LaCu2InO4 in #164, ε_biax = +1.5% in the (0001) plane by r²SCAN → mean atomic volume 16 Å³ per atom
La2AuAg3 in Pmm2, at 4 GPa by HSE06 → mean atomic volume 24 Å³ per atom
CaLuSeS in #160 by BLYP → mean atomic volume 24 Å³ per atom
In2GeTe in #122 by HSE06 → mean atomic volume 33 Å³ per atom
Ga3AlSb3As in Pm by MACE-MPA-0 (machine-learned potential) → mean atomic volume 28 Å³ per atom
thortveitite (Sc2Si2O7), ε_biax = +3% in the (100) plane by mBEEF → mean atomic volume 12 Å³ per atom [experiment: unstrained Sc2Si2O7 (C2/m): volume 11.47 Å³/atom (diffraction)]
Ca4GeS5 in I4 by r²SCAN → mean atomic volume 23 Å³ per atom
ZnAlAsSe in #160, ε_biax = -0.5% in the (0001) plane by BEEF-vdW → mean atomic volume 24 Å³ per atom
CrPt5 in #189 by HSE06 (remark: not the ground state) → mean atomic volume 15 Å³ per atom
Mg2SnPbS2Se2 in #8, -2% [001] uniaxial strain by PBEsol → mean atomic volume 22 Å³ per atom
PbSn3S4 in #65 by HSE06 → mean atomic volume 25 Å³ per atom
AlGe2Sb in #122, ε_biax = +1.6% in the (001) plane by HISS → mean atomic volume 27 Å³ per atom
CaBeZnTe3 in P3m1 by PET-MAD-S 1.6 (machine-learned potential) → mean atomic volume 31 Å³ per atom
ordered Sr1.5Ca0.5Cu in #123 by r2SCAN+D4 → mean atomic volume 33 Å³ per atom
MgScIrPt in #99 by PBEsol → mean atomic volume 16 Å³ per atom
Ta2NbWRu2 in #65, +1.5% [001] uniaxial strain by PET-OMAD-S (machine-learned potential) → mean atomic volume 16 Å³ per atom
SrPtSeO6 in #149 by MACE-MPA-0 (machine-learned potential) → mean atomic volume 14 Å³ per atom
SrCuTeF in #129, -2.4% [100] uniaxial strain by r²SCAN → mean atomic volume 21 Å³ per atom
ordered Ba2Zn0.75Cd0.25 in #12 by HISS → mean atomic volume 46 Å³ per atom
La2Bi2O4SeS in #6 by MACE-MPA-0 (machine-learned potential) → mean atomic volume 21 Å³ per atom
Na2CuAs in #63 by SevenNet-l3i5 (machine-learned potential) → mean atomic volume 21 Å³ per atom
ordered Cd0.8Hg0.2Se in #160, 8 GPa by vdW-DF3-opt1 → mean atomic volume 26 Å³ per atom
GeSiCSn in #156 by r²SCAN → mean atomic volume 18 Å³ per atom
Y2ZrN3 in #164, 12 GPa by r2SCAN+D3(BJ) → mean atomic volume 13 Å³ per atom
Mg2Co3Ga in #166 by r2SCAN+rVV10 → mean atomic volume 14 Å³ per atom
La2C in #164 by PET-OMat-S (machine-learned potential) → mean atomic volume 28 Å³ per atom
La3Y3Bi3Te2Se in Cm, at 3 GPa by HISS → mean atomic volume 30 Å³ per atom
Ti4Cr in I4/m, -1.5% biaxial strain in the (001) plane by PBEsol → mean atomic volume 15 Å³ per atom
TiVGe2Si2 in #22 by r2SCAN+SOC → mean atomic volume 14 Å³ per atom
KCl2 in #139 by PET-OMat-S+D3(BJ) (machine-learned potential) → mean atomic volume 31 Å³ per atom
MnCo2 in Fd-3m by SevenNet-0 (machine-learned potential) → mean atomic volume 12 Å³ per atom
Ruddlesden–Popper Cs2CdCl4 in #139 by PET-OMAD-S (machine-learned potential) → mean atomic volume 33 Å³ per atom [experiment: volume 33.36 Å³/atom (diffraction)]